[PET-OMAD-S (machine-learned potential)] Ta2NbMoC2 [P3m1]: bulk modulus K = 232 GPa
[PET-OMat-S (machine-learned potential)] IrPdSi2 [Pmm2, No. 25] (remark: doubtful: it relaxed to a cell whose proportions differ from the given one's by over 8%): bulk modulus K = 182 GPa
[MACE-MPA-0 (machine-learned potential)] wurtzite GaAs: bulk modulus K = 66 GPa; vs lab value: GaAs (zincblende, F-43m): bulk modulus 77 GPa
[PET-OMAD-S (machine-learned potential)] Cs2AgInBr3Cl3 [Cmmm, No. 65]: bulk modulus K = 23 GPa
[r2SCAN+D3(BJ)] GaCu2InO4 [P-3m1]: bulk modulus K = 156 GPa
[EAM (force field)] fcc Pt: bulk modulus K = 281 GPa; vs lab value: bulk modulus 277 GPa (fcc)
[DFT-PBEsol] Cu3Au-type Pt3Zn: bulk modulus K = 247 GPa
[DFT (LDA)] Ag5NiSn2 [Pmm2]: bulk modulus K = 125 GPa
[DFT-PBE] Au [Fm-3m]: bulk modulus K = 147 GPa; vs lab value: bulk modulus 173.2 GPa (300 K)
[PET-OMat-S (machine-learned potential)] TiNb3CN3 [P4/mmm, No. 123]: bulk modulus K = 280 GPa
[DFT-PBE] rock-salt SrS: bulk modulus K = 48 GPa; vs lab value: bulk modulus 58 GPa
[SevenNet-l3i5 (machine-learned potential)] Cs2PbSnI6 [P4/m]: bulk modulus K = 12 GPa
[DFT-PBEsol] L12 TiPt3: bulk modulus K = 268 GPa
[r2SCAN+rVV10] Se [P3121] (remark: doubtful: it relaxed to a cell whose proportions differ from the given one's by over 8%): bulk modulus K = 21 GPa; vs lab value: bulk modulus 9.1 GPa (hexagonal, 298 K)
[optB88-vdW] PbSnSSe [R3m, No. 160]: bulk modulus K = 36 GPa
[PET-OMat-S (machine-learned potential)] double perovskite Sr2GaTaO6 [Fm-3m, No. 225]: bulk modulus K = 161 GPa
[DFT-PBEsol] LiCdN [P21/c]: bulk modulus K = 71 GPa
[DFT (LDA)] In2SeS [P-6m2]: bulk modulus K = 32 GPa
[PET-OMat-S (machine-learned potential)] FePb2TaO6 [C2/m]: bulk modulus K = 79 GPa
[r2SCAN+rVV10] zinc-blende ScN: bulk modulus K = 151 GPa; vs lab value: ScN (Fm-3m): bulk modulus 221 GPa (powder, synchrotron XRD in a diamond anvil cell to 53.9 GPa)
[PET-OMat-S (machine-learned potential)] Cu4InBi [F-43m, No. 216]: bulk modulus K = 90 GPa
[GFN1-xTB (tight binding)] Ga4P2AsSb [Cm]: bulk modulus K = 62 GPa
[MACE-MPA-0 (machine-learned potential)] Ni10Zn3Si3 [Amm2]: bulk modulus K = 166 GPa
[PET-OMat-S (machine-learned potential)] MgTiAgTl [F-43m, No. 216]: bulk modulus K = 71 GPa